Simulation summary

Sn₃Si₂Ge₄C₃ (Cm) was studied in LAK (remark: doubtful: it includes the strain energy of another functional's geometry), where its energy of mixing from SnGe2C and SnSi2C in the R3m structure equals -28.84 meV/atom.
YCuSn (P6₃mc) was studied in MS2 (remark: doubtful: it includes the strain energy of another functional's geometry), where its formation energy equals -0.70 eV/atom.
CsSnBr3 (R-3c) was studied in B3LYP, where its calculated band gap equals 2.11 eV.
Within MACE-MPA-0 (machine-learned potential), Si3CGe2 (I-4m2) (remark: doubtful: it relaxed to a cell whose proportions differ from the given one's by over 8%) is found to have a lowest optical phonon at the zone centre (negative if imaginary) of 85.81 cm⁻¹.
Within AM05, Bi2TaNbO8 (C2) is found to have a hole mass (harmonic mean over directions) of 0.702 m_e.
TiSnO₄ (I-4m2) (under biaxial strain of +3% in the (001) plane) was studied in LDA, where its volume equals 12.6 Å³/atom.
Sn2PbGeSe8 (P2/m) was studied in LDA, where its density of states within about 0.4 eV of the Fermi level equals 0.557 states/eV per atom.
Sr2Pd3 (Immm) was studied in PBEsol, where its lattice constant a equals 4.577 Å, its lattice constant b equals 5.530 Å, its lattice constant c equals 8.943 Å, its density equals 7.256 g/cm³ and its mean distance to the nearest neighbour equals 2.833 Å.
Within r2SCAN, CuIr₂ (P-3m1) is found to have a resistivity from phonons at 300 K (in the basal plane) of 6.655 μΩ cm, a resistivity from phonons at 300 K (along c) of 5.479 μΩ cm, an electron-phonon coupling constant λ of 0.285 and an electrons' mean free path at 300 K of 10.35 nm.
Within AM05, MgAg2SiS4 (I-4) is found to have a mean electron effective mass of 0.23 m_e.
Within r2SCAN, Na₂Bi₂O₂SSe (P4mm) (uniaxial strain ∥ [001]: -1.5%) is found to have an energy relative to the unstrained cell of 1.027 meV/atom and a uniaxial stress, positive in tension of -1.140 GPa.
Ti₃NbAl₂Ru₆ (C2/m) was studied in PBEsol, where its volume equals 14.0 Å³/atom.
KGaSi (P6₃/mmc) was studied in r2SCAN, where its formation energy equals -0.19 eV/atom.
Within MACE-MPA-0 (machine-learned potential), AgReO₄ (I-4) is found to have an elastic constant C44 of 6.25 GPa, a Poisson's ratio (Hill average) of 0.330, a longitudinal speed of sound in a polycrystal of 2.442 km/s, a transverse speed of sound in a polycrystal of 1.231 km/s and an elastic Debye temperature of 127.5 K.
Within HISS, Ca2Cu4SeS3 (Cm) is found to have a calculated band gap of 2.77 eV.
Within HSE06+D3(BJ), HfZrBr₅Cl (Cm) is found to have a volume of 28.8 Å³/atom.
Within LDA, CuAgCoBr₄ (I-4) is found to have a largest spin moment on one atom of 2.380 μB.
MgBeGe2P4 (I-4) (-3.6% biaxial strain in the (001) plane, other dimensions held) was studied in vdW-DF3-opt2, where its calculated band gap equals 0.98 eV.
Within PBEsol, zinc-blende ZnO (uniaxial strain ∥ [110]: -0.8%) (remark: without LO-TO splitting) is found to have a highest zone-center phonon frequency of 392 cm-1. In experiments on unstrained ZnO (P63mc), the highest zone-centre phonon is 551.7 cm⁻¹ (single crystal, 10 K, inelastic neutron scattering).
Within GFN1-xTB (tight binding), GaAl3As4 (P-3m1) (remark: doubtful: it relaxed to a cell whose proportions differ from the given one's by over 8%) is found to have a volume of 17.5 Å³/atom.
Within r²SCAN+SOC, In₄GaP₄Bi (Imm2) is found to have a volume of 26.8 Å³/atom.
Within r2SCAN, LaBiO₂Se (I4mm) is found to have a lowest optical phonon at the zone centre (negative if imaginary) of 62.54 cm⁻¹.
Within r2SCAN, Cr₂SiMoC₄ (P3m1) is found to have a lowest optical phonon at the zone centre (negative if imaginary) of 80.77 cm⁻¹.
CaNiRuSi₂ (I-4m2) was studied in r²SCAN-L, where its volume equals 16.0 Å³/atom.